* Mg4HfTiO8 (P222_1): MACE-MPA-0+D3(BJ) (machine-learned potential) volume per atom 11.3 Å^3/atom
* 21R-SiC, (11-20) plane strained biaxially by +0.5%: DFT (LDA) volume per atom 10.3 Å^3/atom [experimental value: unstrained SiC (P3m1): volume 10.34 Å³/atom (diffraction)]
* FeGa3 (P4_2/mnm), with the lattice vectors of OsGa3: vdW-DF-cx (remark: doubtful) average electron effective mass 1.60 m0
* cubic SrTiO3, pressurized to 4.5 GPa: rVV10 volume per atom 12.0 Å^3/atom [experimental value: SrTiO3 (Pm-3m) at ambient pressure: volume 11.91 Å³/atom (diffraction)]
* CsO (Immm), +3% uniaxial strain parallel to [001]: DFT-PBE average electron effective mass 0.61 m0
* Co2CS (Pmn2_1): PET-OMat-S (machine-learned potential) compression modulus 163 GPa
* HfTiO4 (Pmmm): DFT-r2SCAN d_max from Hf to its first coordination shell 2.084 Å
* Ge3Si (C2/m): GFN1-xTB (tight binding) volume per atom 23.7 Å^3/atom
* Fe3Co2 (Fmmm), +2% (100) biaxial strain, out-of-plane dimension fixed: DFT-PBEsol mean nearest-neighbor separation 2.438 Å, shortest Fe–X distance (X in the first shell) 2.435 Å, d_max from Fe to its first coordination shell 2.468 Å
* gamma′-Cu3Al, (001) plane strained biaxially by -1%: PET-OMat-S (machine-learned potential) volume per atom 12.2 Å^3/atom
* NaSH (R3m): DFT (LDA) energy difference ΔE with respect to the Pbcm phase 6.97 meV atom⁻¹
* La4AgAlSn2 (C2/m): DFT-PBEsol mean La-site bond distance (CN = 15) 3.586 Å
* ZrSi (Cmmm): revPBE density of states within about 0.2 eV of the Fermi energy 0.469 states/eV per atom, average vF 4.360 10⁵ m/s
* MgCdTe2 (R3m): DFT-PBE (remark: without LO-TO splitting) highest Γ-point phonon frequency 240 cm^-1
* NiAg (P4/mmm): DFT-PBEsol volume per atom 13.5 Å^3/atom
* L10 NiFe (P4/mmm), +2% biaxial strain in the (001) plane: DFT-PBEsol length of lattice vector a 2.522 Å, unit-cell edge length c 3.454 Å, density 8.654 g/cc, mean nearest-neighbor separation 2.483 Å, shortest Fe–X distance (X in the first shell) 2.483 Å, d_max from Fe to its first coordination shell 2.522 Å [experimental value: unstrained NiFe (P4/mmm): a = 2.533, c = 3.582 Å (diffraction); unstrained NiFe (tetrataenite, P4/mmm): density 8.275 g/cm³ (calculated from cell)]
* MnCoOS (Cm): PBE+U net spin moment 0.00 Bohr magnetons per atom
* HfZr2TiS8 (P-4m2): DFT-PBE formation enthalpy -1.24 eV/atom
* Hf3ZrO8 (P-42m): DFT-PBEsol (remark: doubtful) low-frequency dielectric constant 60.8
* Sc2GaAlO6 (Cm): SevenNet-0+D3(BJ) (machine-learned potential) volume per atom 11.1 Å^3/atom
* trigonal Te, (0001) plane strained biaxially by +2.4%: PBE+D3(BJ) length of lattice vector a 4.413 Å, unit-cell edge length c 5.865 Å, density 6.425 g/cc, mean nearest-neighbor separation 2.906 Å, shortest Te–X distance (X in the first shell) 2.906 Å, d_max from Te to its first coordination shell 2.906 Å [experimental value: unstrained Te (A8, P3121): a = 4.45 Å (293 K); unstrained Te (hexagonal (trigonal symmetry), P3121): density 6.24 g/cm³ (298 K)]
* Pb2AsI (Amm2): rev-vdW-DF2 formation enthalpy -0.20 eV/atom
* GaAl5N3As3 (P3m1): PET-OMat-S (machine-learned potential) compression modulus 93 GPa
* Co4Hf4Si7 (I4/mmm), (001) plane strained biaxially by -3%: DFT-PBE length of lattice vector a 12.47 Å, unit-cell edge length c 5.127 Å, density 9.549 g/cc, mean nearest-neighbor separation 2.420 Å, shortest Si–X distance (X in the first shell) 2.303 Å, d_max from Si to its first coordination shell 2.747 Å [experimental value: unstrained Co4Hf4Si7 (Co4Zr4Ge7 type, I4/mmm): a = 12.73, c = 5.02 Å]
* Ni3Au3Sn2 (Pm): PET-OMat-S (machine-learned potential) formation enthalpy -0.05 eV/atom
* PbTiO3 (I4/mcm): DFT-PBE direction-averaged optical dielectric constant 8.507, orientationally averaged refractive index in the long-wavelength limit 2.917 [experimental value: PbTiO3 (P4mm): electronic permittivity 7 (300 K); PbTiO3 (tetragonal, P4mm): refractive index 2.75 (at 589 nm)]
* In2GaAlS6 (P-6m2), at 1 GPa: PET-OMat-S (machine-learned potential) volume per atom 21.2 Å^3/atom
* Ni2In-type Mn2Sn (P6_3/mmc): revTPSS (remark: doubtful) density of states within about 0.2 eV of the Fermi energy 0.540 states/eV per atom
* ScInGaN3 (P3m1): SCAN calculated direct band gap 2.158 eV
* CsNiCl3 (P6_3/mmc), +1.2% uniaxial strain parallel to [0001]: r²SCANh highest spin moment of any atom 1.638 μ_B [experimental value: unstrained CsNiCl3 (P63/mmc): ordered moment 1.04 μB (for Ni, neutron scattering)]
* TiSi3C4 (P3m1), -4.5% uniaxial strain parallel to [11-20]: DFT (LDA) harmonic mean of the directional hole effective masses 0.716 m0, energy difference ΔE with respect to the unstrained lattice 28.56 meV atom⁻¹, uniaxial stress (tension positive) -19.28 GPa
* CoNi2Si6 (Immm): PET-MAD-S 1.6 (machine-learned potential) volume per atom 12.7 Å^3/atom